Compound, Symmetry, Case, Theory, Remark, Result, expt.
TiReCo4, F-43m, -, r2SCAN, -, ΔH_f -0.10 eV atom⁻¹, -
Au2Pb3, P6_3/mmc, "+1% biaxial strain parallel to (0001), zero out-of-plane strain", MS-PBEl, -, electronic DOS in a window of about ±0.2 eV centered on the Fermi energy 0.498 states/eV per atom, -
ordered As2S1.5Te1.5, -, 2D slab, HSE06@PBE, doubtful, electron affinity χ 4.81 eV, -
ZnCrSi4O10, P4/ncc, -, vdW-DF-cx, doubtful: it includes the strain energy of another functional's geometry, ΔH_f -2.39 eV atom⁻¹, -
HgAsSb, P4/nmm, -, PBEsol, -, density 9.056 g/cm^3; avg. NN distance r_NN 2.793 Å; unit cell dimension a 4.108 Å; c 8.636 Å; mean As-site bond distance (CN = 6) 2.872 Å, -
MgLa3O, Pmmm, -, PBEsol, without LO-TO splitting, ω_max(Γ) 321 cm⁻¹, -
Ba3Y2MoO9, P-3m1, -, PBEsol, doubtful, conduction-band effective mass 0.89 m₀, -
BaBi2Al2O7, R32, uniaxial strain ε = -1% along [0001], HSE06, -, calculated electronic band gap 4.61 eV, -
Y6IrO12, R-3, uniaxial strain ε = +4.5% along [0001], LAK, -, magnetic moment per atom 0.16 μ_B/atom, -
SrVF6, R-3m, -, SevenNet-l3i5 (machine-learned potential), -, elastic stiffness coefficient c11 65.41 GPa; elastic stiffness coefficient c12 65.67 GPa; elastic stiffness coefficient c13 38.82 GPa; elastic stiffness coefficient c33 110.5 GPa; elastic stiffness coefficient c44 3.97 GPa, -
V2Al, I4/mmm, -, AM05, -, ΔH_f -0.18 eV atom⁻¹, -
MnCu2Zn, P4/mmm, under biaxial strain of -1.5% in the (001) plane, MACE-MPA-0 (machine-learned potential), doubtful: it relaxed to a cell whose proportions differ from the given one's by over 8%, "energy difference ΔE with respect to the unstrained lattice 0.443 meV per atom; average in-plane normal stress (+ tensile, − compressive) -0.377 GPa", -
Ti2Se3, R-3m, uniaxial strain ε = +2% along [11-20], r2SCAN+rVV10+SOC, -, electronic DOS in a window of about ±0.2 eV centered on the Fermi energy 0.740 states/eV per atom, -
Mn2MoN, P-6m2, -, HSE06, -, electronic DOS in a window of about ±0.2 eV centered on the Fermi energy 0.648 states/eV per atom; spin polarisation in the vicinity of the Fermi level 1.12 %; highest spin moment of any atom 3.162 Bohr magnetons, -
Zr2Fe2Ir4CoNi3Ga4, Fmm2, -, mBEEF, -, magnetic moment per atom 0.54 μ_B/atom, -
KTaO3, Cmmm, -, r2SCAN, -, "G_H 69.42 GPa; E_VRH 180.3 GPa; relative total energy (Pm-3m phase taken as zero) 40.40 meV per atom; Poisson's ratio ν_H in the Hill approximation 0.298; speed of sound (longitudinal, polycrystalline) 6.034 km/s", "KTaO3 (Pm-3m): shear modulus 124 GPa, Young's modulus 316 GPa, Poisson's ratio 0.27"
C10F4N4S4, P2_1/c, cell parameters taken from C10H4N4S4, HSE06+D3(BJ), doubtful, m_h* (harmonic average over directions) 2.447 m₀, -
Au3Cu3Sn2, Pmmm, -, HSE06, -, calculated electronic band gap 0.00 eV, -
La3Al2In4, C2/m, -, PET-OMAD-S (machine-learned potential), -, bulk modulus 52 GPa, -
W6NiGa, Pm-3, +2.4% biaxial strain in the (110) plane, HSE06, -, electronic DOS in a window of about ±0.2 eV centered on the Fermi energy 0.326 states/eV per atom, -
Cu2CdSiTe4, Ama2, -, PBEsol, -, V/N 27.4 Å³/atom, -
Pb3O4, Pbam, -, HSE06, -, V/N 17.4 Å³/atom, "Pb3O4 (P42/mbc): volume 18.20 Å³/atom (293 K, diffraction)"
Na2PtS2, Immm, uniaxial strain ε = +0.8% along [010], PET-OMAD-S+D3(BJ) (machine-learned potential), -, V/N 18.5 Å³/atom, -
Rb4ZrTiSb4, I222, -, DD-RSH-CAM, -, "calculated direct gap E_g,dir 0.856 eV", -
Y3Ni2Ag3, P-62m, +1% biaxial strain in the (0001) plane, r2SCAN, "doubtful: the average over energy may be far from the value at the Fermi level itself, and can even change the other way", electronic DOS in a window of about ±0.2 eV centered on the Fermi energy 0.702 states/eV per atom, -
HfZrTi2Cr2Ru2, P-4m2, -, PBEsol+DMFT, -, maximum PM-phase persistent d-shell moment 1.489 Bohr magnetons; largest unscreened (instantaneous) d-shell local moment 2.418 Bohr magnetons; mass enhancement m*/m 2.094, -
Mn3FePd2Ni6, Pmm2, -, HSE06, -, magnetic moment per atom 1.66 μ_B/atom, -
CoRu2Pd3, R32, -, SevenNet-0 (machine-learned potential), without LO-TO splitting, ω_max(Γ) 194 cm⁻¹, -
Al4GaN4As, I-4m2, uniaxial strain ε = +3% along [001], PBEsol, doubtful, reflectivity at 589 nm 5.571 %; n(589 nm) 1.567, -
YCu2O4, I4_1/a, -, SevenNet-0 (machine-learned potential), -, bulk modulus 151 GPa, -
NbPt4S4Se6, P3m1, -, HSE06+D3(BJ), -, electronic DOS in a window of about ±0.4 eV centered on the Fermi energy 0.146 states/eV per atom, -
Sc6InGaN8, C2, -, rSCAN, -, "calculated direct gap E_g,dir 1.344 eV", -